Compound; Symmetry; Case; Theory; Remark; Result; measured
WGeO4; P4/mmm; pressurized to 12 GPa; r2SCAN; -; calculated electronic band gap 0.00 eV; -
Zr4MoCN4; Imm2; -; MACE-MPA-0 (machine-learned potential); -; volume per atom 12.0 A^3/atom; -
Nb3GeO6; P6322; (0001) biaxial strain, ε = +0.8%; LDA; -; mean density of states in a window of roughly ±0.4 eV centred on EF 0.430 states/eV per atom; -
ordered HfSb0.5As0.25P0.25; P-3m1; -; r2SCAN; -; "elastic constant C33 206.5 GPa; elastic constant C44 115.6 GPa; Voigt-Reuss-Hill Poisson ratio ν_VRH 0.264; longitudinal sound velocity vl (polycrystalline) 4.557 km s⁻¹; transverse acoustic velocity vT in polycrystalline form 2.580 km s⁻¹; Debye temperature ΘD from the average sound velocity 309.1 K"; -
K2Li2HfS4; C2/m; +3.38% shear strain between [010] and [001]; r2SCAN; -; "energy relative to the unstrained structure 1.215 meV/atom; stress in shear 0.536 GPa"; -
hexagonal delafossite CuYO2; -; -; MVS; -; calculated min. direct gap 3.016 eV; -
Ga2ZnSe4; R3m; -; optB88-vdW; -; mean density of states in a window of roughly ±0.2 eV centred on EF 0.103 states/eV per atom; -
Ru3Nb; P63/mmc; -; r2SCAN; -; bulk modulus B 285 GPa; -
CdLi2Si; F-43m; -; WC; -; E_form -0.24 eV per atom; -
Al5PdY; P4/mmm; -; LDA; -; mean density of states in a window of roughly ±0.2 eV centred on EF 0.319 states/eV per atom; -
Pb4H6Cl10Si4; P-1; -2.4% uniaxial strain along [100]; LDA; -; electron band mass 1.12 mₑ; -
rock salt ZnSe; -; pressurized to 2 GPa; rSCAN; -; volume per atom 18.3 A^3/atom; ZnSe (F-43m) at ambient pressure: volume = 22.76 Å³/atom (diffraction)
Nb2YKO6; I-42m; -; vdW-DF-C09; -; volume per atom 12.4 A^3/atom; -
TlRhRuTi; F-43m; fixed TiRuRhAl cell; r2SCAN; -; "avg. NN distance rNN 2.621 angstrom; Tl-site bond length averaged over the 8 nearest neighbours 2.621 angstrom"; -
Nb2TaSi2; P4/mbm; -; TM; doubtful: it includes the strain energy of another functional's geometry; E_form -0.79 eV per atom; -
VTiO4; Pmmm; -; HSE06; -; maximum site-projected spin moment 1.046 Bohr magnetons; -
Cr4Ta3; I4/mmm; fixed Ta3Nb4 cell; PBEsol; -; "mean density of states in a window of roughly ±0.2 eV centred on EF 1.154 states/eV per atom; spin polarization near EF -17.84 %; maximum site-projected spin moment 0.482 Bohr magnetons"; -
MoTaSi3C5; R3m; -; PBEsol; -; "density 6.056 g/cm3; avg. NN distance rNN 1.926 angstrom; a-axis length 3.134 angstrom; lattice parameter c 40.74 angstrom; Ta-site bond length averaged over the 4 nearest neighbours 2.067 angstrom"; -
ordered Ga0.2Al0.8N; I-4; +1% axial strain in the [110] direction; PBEsol+D3(BJ); -; "energy relative to the unstrained structure 0.789 meV/atom; axial stress under uniaxial loading (tensile positive) 2.414 GPa"; -
K2TeI6; R-3; -; rVV10; -; electron band mass 0.55 mₑ; -
Ba5As2OTe; P4/mmm; -; LAK; -; E_form -1.71 eV per atom; -
HfPdMn; I4mm; -; r2SCAN; -; volume per atom 16.9 A^3/atom; -
C2H6Zn; P21/c; pressurized to 2 GPa; r2SCAN+D3(BJ); -; electron band mass 1.34 mₑ; -
ZnAu5; P-62m; -; LDA; -; mean density of states in a window of roughly ±0.2 eV centred on EF 0.276 states/eV per atom; -
Zn2AgCu3Si2Te8; C2; (010) biaxial strain, ε = +0.5%; HSE06; -; "calculated min. direct gap 1.007 eV; median optical transition energy E_med 4.427 eV"; -
Al5Ag6Ti; Cmmm; (001) biaxial strain, ε = +0.5%; PBEsol+DMFT; -; "highest long-lived on-site d-electron moment in the paramagnetic (PM) phase 0.544 Bohr magnetons; largest equal-time local magnetic moment of any d shell 1.756 Bohr magnetons; quasiparticle mass enhancement 1.256"; -
PbGeO4; Cmmm; -; LDA; -; volume per atom 11.4 A^3/atom; -
C10H6Ga2F4N4; C2/m; +3% axial strain in the [001] direction; r2SCAN+rVV10; doubtful; hole effective mass (harmonic mean over directions) 3.018 mₑ; -
Al3AuTi4; P4/mmm; -; r2SCAN+SOC; -; volume per atom 16.2 A^3/atom; -
MnHf4; Ibam; (001) biaxial strain, ε = +0.5%; r2SCAN; -; "mean density of states in a window of roughly ±0.2 eV centred on EF 1.010 states/eV per atom; spin polarization near EF -2.84 %; maximum site-projected spin moment 1.861 Bohr magnetons"; -
AlGa3BSb5; R3m; -; PET-OMAD-S (machine-learned potential); without LO-TO splitting; highest optical phonon frequency at Γ 538 cm-1; -
PbFeCa2O6; I4/m; fixed Sr2FePbO6 cell; LDA+SOC; -; "mean density of states in a window of roughly ±0.2 eV centred on EF 0.508 states/eV per atom; maximum site-projected spin moment 2.210 Bohr magnetons; largest orbital moment magnitude on any atom 0.035 Bohr magnetons"; -